DFT (r2SCAN) predicts that CrPtF₆ [P-31c] (with the lattice vectors of CoPtF₆) has a largest spin moment on one atom of 2.562 μB.

DFT (r2SCAN) gives RbTiBr₃ [P6₃/mmc] (ε_biax = -1.6% in the (11-20) plane) (remark: doubtful: the k-mesh, or the interpolation on it, may be too coarse) a largest spin moment on one atom of 1.094 μB.

SCAN gives Ba₃IrO₆ [C2/m] (ε_biax = +2.4% in the (010) plane) a largest spin moment on one atom of 1.619 μB.

DFT (LDA) gives Cu₂CoSnS₄ [Fmm2] a largest spin moment on one atom of 1.690 μB.

hybrid DFT (HSE06) gives CrHfF6 [R-3] a largest spin moment on one atom of 3.720 μB.

hybrid DFT (HSE06) predicts that SrVF₆ [R-3m] (magnetic moments reversed on every other (10-11) plane) has a largest spin moment on one atom of 0.958 μB.

DFT (r2SCAN) predicts that Mg₂RuFeO₆ [R3] (R3 ordering, 23% unlike pairs) (remark: doubtful) has a largest spin moment on one atom of 4.074 μB.

hybrid DFT (HSE06) gives CuMoO₄ [Cmcm] a largest spin moment on one atom of 0.770 μB.

DFT (LDA) predicts that TaMnIr6 [P4/mmm] (spins parallel) has a largest spin moment on one atom of 2.725 μB.

DSH gives VCdBr₄ [C2/m] (UUD spin structure) a largest spin moment on one atom of 2.721 μB.

DFT (r2SCAN) predicts that CsRbCdNiF₆ [F-43m] (ferromagnetic) has a largest spin moment on one atom of 1.759 μB.

hybrid DFT (HSE06) gives pyrochlore Y₂V₂O₇ a largest spin moment on one atom of 0.999 μB.

DFT (LDA) predicts that RbCrSe₂ [R-3m] (↑↓↑↓ spin order) has a largest spin moment on one atom of 2.746 μB and an energy relative to the parallel start of 63.02 meV per Cr atom.

DFT (LDA) predicts that Cs₂FeF₅ [P4/mmm] has a largest spin moment on one atom of 4.075 μB.

Experiment gives unstrained LiLa2RuO6 (P21/c) an ordered moment of 2.2 μB (for Ru, give or take 0.2, by neutron diffraction). DFT (r2SCAN) gives double perovskite LiLa₂RuO₆ (+1% axial strain in the [100] direction) a largest spin moment on one atom of 2.017 μB, an energy relative to the unstrained cell of 0.529 meV/atom and a uniaxial stress, positive in tension of 1.523 GPa.

hybrid DFT (HSE06) gives SrNiF₄ [Cmcm] (with the lattice vectors of SrHgF₄) a largest spin moment on one atom of 1.845 μB.

B1WC gives SrCaNi4F12 [C2/m] (+2% biaxial strain in the (001) plane) a largest spin moment on one atom of 1.756 μB.

DFT (PBEsol) predicts that UPt [Cmcm] (remark: doubtful: a label or description may not fit the structure that was computed) has a largest spin moment on one atom of 0.760 μB.

Experimentally, NaUO3 (Pnma) has an ordered moment of 0.2 μB (for U, roughly, at a low temperature, by neutron diffraction, on a powder). DFT (r2SCAN) gives NaUO₃ [Pm-3m] a largest spin moment on one atom of 0.865 μB.

r²SCAN+rVV10 gives CrGeO3 [Pmma] (spins ferromagnetic) a largest spin moment on one atom of 3.220 μB.

HSEsol predicts that CsKMoOF₅ [Imm2] (ε_biax = +2% in the (010) plane) has a largest spin moment on one atom of 0.900 μB.

hybrid DFT (HSE06) predicts that MnAg₃Se₄ [I-42m] (ferromagnetic) has a largest spin moment on one atom of 3.638 μB.

hybrid DFT (HSE06) gives CrBi₃Se₆S₂ [C2/m] a largest spin moment on one atom of 3.020 μB.

When unstrained SrMnSb2 (orthorhombic Pnma) is measured, the ordered moment is 4 μB (single crystal, for Mn, 80 K, single-crystal neutron diffraction). HISS predicts that SrMnSb₂ [P4/nmm] (ε_biax = -0.75% in the (001) plane) has a largest spin moment on one atom of 4.532 μB.

PBE+U predicts that Cs2Co2Si2O7 [Pnn2] has a largest spin moment on one atom of 2.660 μB.

hybrid DFT (HSE06) gives MnRh2WO8 [Cmmm] a largest spin moment on one atom of 3.080 μB.

hybrid DFT (HSE06) gives MnPtSe₄ [C2/m] a largest spin moment on one atom of 3.817 μB.

PBEsol+SOC gives RbCuMnTe₂ [I-4m2] (-2.4% axial strain in the [001] direction) a largest spin moment on one atom of 4.147 μB and a largest orbital moment on one atom, in size of 0.031 μB.

DFT (r2SCAN) gives Na₂AuCoO₄ [Pm] (ε_biax = +2% in the (100) plane) a largest spin moment on one atom of 1.682 μB.

PBE0-1/3 gives Cu₄FeSi₂S₇ [C2] (remark: not the ground state) a largest spin moment on one atom of 3.588 μB.

HSE06+D3(BJ) gives VMo₂S₄Te₂ [P3m1] (with the lattice vectors of WMo₂S₄Te₂) a largest spin moment on one atom of 1.300 μB.

HSE12s predicts that Ba₂FePbO₆ [Fm-3m] (remark: not the ground state) has a largest spin moment on one atom of 3.924 μB.